PBE0@PBE predicts that a sheet of InGaSe2 in P3m1 (2 layers) has a computed lowest direct bandgap of 2.363 eV.
HSE06@PBE gives a 2D sheet of W2MoS5Se in Cm (2 layers) a computed lowest direct bandgap of 1.791 eV.
LDA predicts that a sheet of W2S3Se in P2/m (2 layers) has a computed lowest direct bandgap of 1.530 eV.
HSE06@PBE predicts that a (11-20)-oriented ordered Mg0.25Cd0.25Zn0.5S surface in P3m1 (9.8 Å film) has a computed lowest direct bandgap of 3.366 eV.
PBE+D3(BJ) predicts that the (11-20) surface of MgZn3O4 in P3m1 (8.1 Å film) has a computed lowest direct bandgap of 1.919 eV. Experimentally, MgZn3O4 (alloy, P63mc) has a band gap of 3.83 eV (film, optical absorption).
optB88-vdW predicts that ordered Ge0.25Si0.75 in P2/m has a computed lowest direct bandgap of 0.664 eV.
HSEsol gives a (001)-oriented magnesium telluride surface in Fm-3m (9.0 Å film) a computed lowest direct bandgap of 1.963 eV. As measured, bulk MgTe (F-43m) has a band gap of 3.5 eV (quoted in the Experimental column of Table 1).
PBE+D3(BJ) predicts that a (100)-oriented lithium calcium germanate surface in I-42m (12.8 Å film) has a computed lowest direct bandgap of 3.613 eV.
GGA-PBE predicts that BaSbCl in Cc has a computed lowest direct bandgap of 0.387 eV.
r²SCAN predicts that a (100)-oriented SnPb2Se2Te surface in Immm (8.7 Å film) has a computed lowest direct bandgap of 0.457 eV.
HSEsol predicts that a 2D sheet of BiSbSeTe2 in P21/m (2 layers) has a computed lowest direct bandgap of 0.854 eV.
GGA-PBEsol predicts that a slab cut parallel to the (001) plane of hafnia (about 8 Å thick) has a computed lowest direct bandgap of 4.263 eV.
HSEsol predicts that a (001)-oriented ordered Ge0.5Si0.5O2 surface in P21/c (4.7 Å film) has a computed lowest direct bandgap of 5.992 eV.
HSE06@PBE gives Na2AgIn3S6 in C2/m a computed lowest direct bandgap of 1.882 eV.
HSE06@PBE gives a (110)-oriented zinc telluride surface (13.1 Å film) a computed lowest direct bandgap of 2.443 eV. Experiment gives bulk ZnTe (F-43m) a band gap of 2.26 eV (298 K).
GGA-PBEsol predicts that the (100) surface of Ga5P2As2Sb in I-4m2 (8.0 Å film) has a computed lowest direct bandgap of 0.683 eV.
GGA-PBEsol predicts that a (11-20)-oriented MgInAlO4 surface in R3m (6.6 Å film) has a computed lowest direct bandgap of 1.995 eV.
HSE06@PBE gives a 2D sheet of ordered Sn0.5Ge0.5Se0.5Te0.5 in P21/m (4 layers) a computed lowest direct bandgap of 1.026 eV.
HSE06@PBE predicts that a 2D sheet of MoSSe in Cm (1 layer) has a computed lowest direct bandgap of 2.166 eV.
r2SCAN+D3(BJ) predicts that a (100)-oriented ordered ZnS0.4Se0.4Te0.2 surface in Imm2 (8.0 Å film) has a computed lowest direct bandgap of 2.003 eV.
GGA-PBEsol predicts that a (11-20)-oriented ordered In0.5Ga0.5P surface in P3m1 (10.0 Å film) has a computed lowest direct bandgap of 1.523 eV. As measured, bulk In0.5Ga0.5P (alloy, F-43m) has a band gap of 1.98 eV.
GGA-PBE predicts that a (010)-oriented bismuth antimonide surface in P21/m (11.2 Å film) has a computed lowest direct bandgap of 0.157 eV.
GLLB-SC predicts that wurtzite Si0.5Ge0.5 has a computed lowest direct bandgap of 0.900 eV.
SCAN gives a (100)-oriented BAl2P2As surface in Imm2 (7.3 Å film) a computed lowest direct bandgap of 1.262 eV.